Calculated properties

When ZnCr2Te4 [No. 227] is calculated with PET-OMat-S (machine-learned potential), the shear modulus (Hill average) is 21.84 GPa, the Young's modulus (Hill average) is 57.39 GPa, the elastic constant C11 is 78.81 GPa, the elastic constant C12 is 37.74 GPa, the elastic constant C44 is 22.75 GPa and the Poisson's ratio (Hill average) is 0.314. When 4H-SiC [P63mc] (started as P63mc) is calculated with r2SCAN meta-GGA, the volume is 10.3 Å³ per atom. In the lab, SiC (24-layer polytype, R3m) shows a volume of 10.37 Å³/atom (diffraction). We ran HSE06 hybrid DFT on rhombohedral barium titanate (ε_[0001] = -1%, uniaxial) and found that its calculated band gap is 3.93 eV. As measured, unstrained BaTiO3 (perovskite, P4mm) has a band gap of 3.22 eV. We ran DFT-LDA on Cs6OBr4 [No. 167] (remark: doubtful: it includes the strain energy of another functional's geometry) and found that its energy of formation is -2.04 eV per atom. When a 2D slab of tungsten diselenide (under an in-plane biaxial strain of +1%) is calculated with DFT (PBE), the electron affinity is 3.71 eV. We ran r2SCAN+rVV10 on alpha-cristobalite silica (under an applied pressure of 6 GPa) and found that its lowest optical phonon at the zone centre (negative if imaginary) is 91.64 cm⁻¹. We ran r2SCAN+SOC on B1 scandium nitride (remark: without LO-TO splitting) and found that its top optical phonon is 301 cm⁻¹. When ScN (Fm-3m) is measured, the highest zone-centre phonon is 340.7 cm⁻¹ (film, spectroscopic ellipsometry). When Ga3Al2PAs4 [No. 160] (ε_[0001] = -1%, uniaxial) is calculated with GFN1-xTB (tight binding), the volume is 22.6 Å³ per atom. We ran DFT (PBE) on cubic CuIr2S4 and found that its energy of formation is -0.37 eV per atom. When ordered CdS0.2Se0.8 [No. 71] is calculated with PET-MAD-S 1.6 (machine-learned potential), the volume is 22.4 Å³ per atom. We ran PBE+D3(BJ) on InB3N4 [No. 187] (remark: doubtful) and found that its density of states within about 0.2 eV of the Fermi level is 0.132 states/eV per atom. When Nb4VN5 [No. 187] (under biaxial strain of +1% in the (0001) plane) is calculated with DFT (PBEsol), the lattice constant a is 2.928 Å, the lattice constant c is 14.00 Å, the density is 7.870 g/cm³, the mean distance to the nearest neighbour is 2.185 Å, the shortest distance from Nb to its first shell of neighbours is 2.209 Å and the longest distance from Nb to its first shell of neighbours is 2.218 Å. We ran r2SCAN meta-GGA on a 2D slab of InSbSe3 and found that its hole mass (harmonic mean over directions) is 0.395 m_e. We ran r2SCAN meta-GGA on a 2D slab of ordered Bi2Se1.5Te1.5 and found that its mean distance to the nearest neighbour is 2.993 Å, its height between the outermost atoms is 7.320 Å, its lattice constant a is 4.275 Å, its lattice constant b is 7.405 Å and its mean distance from the Bi site to its 6 nearest neighbours is 3.054 Å. When W2MoO9 [No. 164] (under biaxial strain of +1.5% in the (0001) plane) is calculated with DFT (PBEsol), the volume is 13.8 Å³ per atom. When Mg4SSeTe2 [No. 111] is calculated with PET-OMat-S+D3(BJ) (machine-learned potential) (remark: without LO-TO splitting), the top optical phonon is 310 cm⁻¹. We ran r2SCAN meta-GGA on HgZn7SeTe7 [No. 6] (ε_[001] = +2%, uniaxial) and found that its lattice constant a is 7.446 Å, its lattice constant b is 4.294 Å, its lattice constant c is 14.49 Å, its density is 5.846 g/cm³, its mean distance to the nearest neighbour is 2.628 Å and its shortest distance from Te to its first shell of neighbours is 2.628 Å. We ran DFT-LDA on ZrV2SSe5 [No. 156] (same cell size and shape as ZrSn2SSe5) and found that its density of states within about 0.2 eV of the Fermi level is 0.720 states/eV per atom, its spin polarisation near the Fermi level is 82.94 % and its largest spin moment on one atom is 1.304 μB. We ran GW (G₀W₀@PBE) on ZrO2 [P42/nmc] (+3.6% biaxial strain in the (001) plane) and found that its calculated band gap is 4.74 eV. Experiment gives unstrained ZrO2 (tetragonal, P42/nmc) a band gap of 5.8 eV. When Cu2InAlO4 [P-3m1] (on the lattice of Cu2GaAlO4) is calculated with GW (G₀W₀@PBE), the calculated smallest direct gap is 2.753 eV. When ordered MnSe0.5Te0.5 [No. 187] (under biaxial strain of +1% in the (11-20) plane) is calculated with DFT (PBE), the net moment is 0.00 μB per atom. When TiCl4 [P2/c] is calculated with DFT (PBE) (remark: doubtful), the mean electron mass is 4.01 electron masses. When Ag3Cu2NiSn2 [No. 6] (under biaxial strain of +4.5% in the (001) plane) is calculated with DFT (PBEsol), the longest distance from Ni to its first shell of neighbours is 3.367 Å and the strain normal to the (001) plane is -3.985 %. When VO2(B) [C2/m] (+2% biaxial strain in the (100) plane, other dimensions held) is calculated with DFT (PBE), the mean distance to the nearest neighbour is 1.830 Å, the shortest distance from O to its first shell of neighbours is 1.692 Å and the longest distance from O to its first shell of neighbours is 2.087 Å.